First-principles data

CsNaLiTaS4 (space group No. 82) was studied in HSE, where its calculated band gap equals 3.55 eV.
Within r²SCAN, ordered Hg0.5Cd0.5S0.75Se0.25 (space group No. 156) is found to have a V/N of 26.6 Å³/atom.
Within DFT-LDA, HfTe (space group P-6m2) (at 8 GPa) is found to have a density of states N(E) averaged over approximately E_F ± 0.2 eV of 0.107 states/eV per atom.
Experiment gives LiNb3O8 (P21/c) at ambient pressure a band gap of 3.89 eV (powder, optical absorption edge). Within optB88-vdW, LiNb3O8 (space group Cm) (at 4 GPa) is found to have a calculated band gap of 2.36 eV.